{"formula": "ScIn2AlN4", "sg": "No. 38", "case": "P = 8 GPa", "xc": "PBEsol", "remark": "without LO-TO splitting", "highest Γ-point phonon frequency [1/cm]": 683}
{"formula": "1T-TaS2", "sg": "P-3m1", "case": "-1.2% biaxial strain in the (0001) plane", "xc": "r²SCAN+D3(BJ)", "remark": "without LO-TO splitting", "highest Γ-point phonon frequency [1/cm]": 386, "lab value": "unstrained TaS2 (2H, P63/mmc): highest zone-centre phonon 404 cm⁻¹ (single crystal, 300 K, Raman spectroscopy)"}
{"formula": "BaMg4Ga2Si", "sg": "No. 123", "xc": "PET-OMAD-S (machine-learned potential)", "remark": "without LO-TO splitting", "highest Γ-point phonon frequency [1/cm]": 273}
{"formula": "AuInSSe", "sg": "I212121", "xc": "PBEsol", "remark": "without LO-TO splitting", "highest Γ-point phonon frequency [1/cm]": 297}
{"formula": "ScGaWO6", "sg": "No. 163", "xc": "MACE-MPA-0+D3(BJ) (machine-learned potential)", "remark": "without LO-TO splitting", "highest Γ-point phonon frequency [1/cm]": 787}
{"formula": "Ca4N2HI", "sg": "No. 166", "xc": "optB88-vdW", "remark": "without LO-TO splitting", "highest Γ-point phonon frequency [1/cm]": 803}
{"formula": "Ag2ZnSiTe4", "sg": "No. 121", "xc": "PBEsol", "remark": "without LO-TO splitting", "highest Γ-point phonon frequency [1/cm]": 339}
{"formula": "HfNi2Si2", "sg": "I4/mmm", "case": "at 10 GPa", "xc": "HSE06", "remark": "without LO-TO splitting", "highest Γ-point phonon frequency [1/cm]": 548}
{"formula": "Ba2RhTaO6", "sg": "No. 225", "xc": "r2SCAN", "remark": "without LO-TO splitting", "highest Γ-point phonon frequency [1/cm]": 803}
{"formula": "CeScSi", "sg": "No. 139", "case": "-1% (001) biaxial strain", "xc": "SevenNet-0 (machine-learned potential)", "remark": "without LO-TO splitting", "highest Γ-point phonon frequency [1/cm]": 222}
{"formula": "HfTaGaC", "sg": "P-3m1", "xc": "PBEsol", "remark": "without LO-TO splitting", "highest Γ-point phonon frequency [1/cm]": 664}
{"formula": "CaMgLaWO6", "sg": "No. 8", "xc": "SevenNet-0 (machine-learned potential)", "remark": "without LO-TO splitting", "highest Γ-point phonon frequency [1/cm]": 702}
{"formula": "BaTiN2", "sg": "No. 122", "case": "P = 20 GPa", "xc": "r2SCAN", "remark": "without LO-TO splitting", "highest Γ-point phonon frequency [1/cm]": 932}
{"formula": "Au4CuIn", "sg": "No. 12", "xc": "PET-OMat-S (machine-learned potential)", "remark": "without LO-TO splitting", "highest Γ-point phonon frequency [1/cm]": 154}
{"formula": "SrCaNBr", "sg": "No. 186", "xc": "r2SCAN", "remark": "without LO-TO splitting", "highest Γ-point phonon frequency [1/cm]": 473}
{"formula": "zinc-blende gallium antimonide", "case": "+4.5% [110]/[001] shear strain", "xc": "MACE-MPA-0 (machine-learned potential)", "remark": "without LO-TO splitting", "highest Γ-point phonon frequency [1/cm]": 202, "lab value": "unstrained GaSb (zinc blende, F-43m): highest zone-centre phonon 225.6 cm⁻¹ (Raman scattering)"}